Computed values

Formula, Symmetry, System, measured, Functional, Volume [Å³/atom]
Ni2GeO4, "Fd-3m, No. 227", -3% uniaxial strain along [110], -, PBEsol, 9.7
Pt4Ag3Sn, "I4/mmm, No. 139", -2.4% biaxial strain in the (110) plane, -, PET-OMAD-S (machine-learned potential), 15.8
Zr2Pt6B, "Fm-3m, No. 225", -, -, vdW-DF3-opt1, 15.5
Pb4SnS3Se2, "I4/mmm, No. 139", at 2 GPa, -, AM05, 25.8
C10F8N2, "P21/c, No. 14", -, -, r2SCAN+rVV10+SOC, 12.7
FeCo5Zn2, "I4/mmm, No. 139", -, -, BEEF-vdW, 11.8
PbO2, I41/amd, +2% biaxial strain in the (100) plane, unstrained PbO2 (P42/mnm): volume = 13.88 Å³/atom (diffraction), MACE-MPA-0 (machine-learned potential), 17.1
Sc3MoHf3N8, "R-3m, No. 166", -, -, MACE-MPA-0 (machine-learned potential), 11.9
VCrFe, P4/nmm, -, -, LDA, 11.1
Ti2NbCu6Al3, P4/mmm, -, -, PET-OMat-S (machine-learned potential), 13.9
NiSe2, "C2/m, No. 12", +3.6% biaxial strain in the (001) plane, unstrained NiSe2 (Pa-3): volume = 17.67 Å³/atom (diffraction), PBEsol, 17.8
Fe4GaGe3, "R3, No. 146", -, -, SevenNet-l3i5 (machine-learned potential), 12.9
In4C3, "R-3m, No. 166", +3% uniaxial strain along [11-20], -, PBEsol, 16.9
CuAuInAlTe4, "I-4, No. 82", +0.8% biaxial strain in the (110) plane, -, PBEsol, 29.8
AuPbSeF, "P4/nmm, No. 129", -, -, r2SCAN, 20.1
NbCo4Pt, "F-43m, No. 216", -, -, TM, 12.2
Nb3VO8, "Pmmm, No. 47", -, -, r2SCAN, 11.5
MgV2B6, "P6/mmm, No. 191", -, -, r2SCAN, 8.2
ordered LiMg0.5Cd0.5N, "R3m, No. 160", -, -, PET-OMat-S (machine-learned potential), 11.7
ZrCrP, "Pnma, No. 62", -, -, HISS, 15.7
Mg2SiO4, "P-3m1, No. 164", -, "Mg2SiO4 (Pnma): volume = 10.37 Å³/atom (298 K, diffraction)", SevenNet-l3i5+D3(BJ) (machine-learned potential), 10.5
antiperovskite Ca3SnO, "Pm-3m, No. 221", -, volume = 22.59 Å³/atom (diffraction), SevenNet-l3i5 (machine-learned potential), 22.8
Ti4W5, "P-3m1, No. 164", -1% biaxial strain in the (10-10) plane, -, EAM (force field), 16.4
Ba4AsO6, "R-3c, No. 167", -, -, PBEsol, 17.3
Ba4Ni, "Fdd2, No. 43", +2% biaxial strain in the (001) plane, -, PBEsol, 49.2
Pb5ZnS3Te3, "P3m1, No. 156", -, -, PBEsol, 27.7
C4Cl4S3, P-1, +1.5% biaxial strain in the (001) plane, "unstrained C4Cl4S3 (P-1): volume = 21.18 Å³/atom (180 K, diffraction)", r2SCAN+rVV10, 20.9
Ti5Ir, "P4/mmm, No. 123", -, -, PBEsol, 15.9
ZrB12, Fm-3m, +1% biaxial strain in the (001) plane, "unstrained ZrB12 (Fm-3m): volume = 7.81 Å³/atom (140 K, diffraction)", r2SCAN, 7.9
IrMoO5, Amm2, at 4 GPa, -, r2SCAN, 12.8
TiPt8, "I4/mmm, No. 139", +0.5% uniaxial strain along [001], unstrained TiPt8 (I4/mmm): volume = 14.96 Å³/atom (diffraction), r2SCAN, 15.2
GaAl2As3, "P3m1, No. 156", +3.6% biaxial strain in the (0001) plane, -, r2SCAN, 24.1